Calculated properties

G0W0+BSE predicts that NaHgBiF₆ in P3, trigonal has a binding energy of the first direct exciton of 1.555 eV, a lowest dipole-allowed exciton energy of 5.545 eV and a real part of the complex refractive index at 589 nm with excitonic effects of 1.745.
optB88-vdW predicts that Si₅C₃Ge₂ in I4̄m2, tetragonal (under biaxial strain of +0.8% in the (001) plane) has a near-Fermi-level density of states (DOS, window half-width ≈ 0.2 eV) of 0.159 states/eV per atom.
HSE06 predicts that BaLaIr2Ge2 in P4mm (remark: doubtful: it relaxed to a cell whose proportions differ from the given one's by over 8%) has a calculated energy band gap of 0.00 eV.
optB86b-vdW gives ordered RbLiMg₀.₅Zn₀.₅Se₂ in C222, orthorhombic a formation energy of -1.23 eV per atom.
PBEsol gives BaPdZn₂ in R3̄m, rhombohedral (in the BaCuZn₂ lattice) a min. optical phonon freq. at Γ (imag. as negative) of 54.11 cm^-1.
HSE06 predicts that SrMgAuSi₂ in F222, orthorhombic has a volume per atom of 20.5 A^3/atom.
LDA gives ordered MgSe₀.₄Te₀.₆ in I4̄m2, tetragonal ([001] axis strained uniaxially by +1.6%) a calculated direct band gap of 1.909 eV.
HSE06 predicts that AgCuV₂O₄ in P6̄m2, hexagonal (remark: doubtful: it relaxed to a cell whose proportions differ from the given one's by over 8%) has a net spin moment of 0.50 μB per atom.
optPBE-vdW predicts that Pb₃Si₄ in R3̄m, rhombohedral (in the Sn₃Si₄ lattice) has a near-Fermi-level density of states (DOS, window half-width ≈ 0.4 eV) of 0.128 states/eV per atom.
r2SCAN predicts that ZrTa₂MoSi₂ in Cm, monoclinic has a formation energy of -0.55 eV per atom.
HSEsol predicts that LaAu₂Sn₂ in I4/mmm, tetragonal (in the LaAu₂Ge₂ lattice) (remark: without LO-TO splitting) has a maximum zone-center phonon frequency (no LO-TO splitting) of 287 cm^-1.
Measurements on Cu3SbS4 (I-42m) find a volume of 19.49 Å³/atom (diffraction). revTPSS predicts that Cu₃SbS₄ in P4̄3m, cubic has a volume per atom of 19.5 A^3/atom.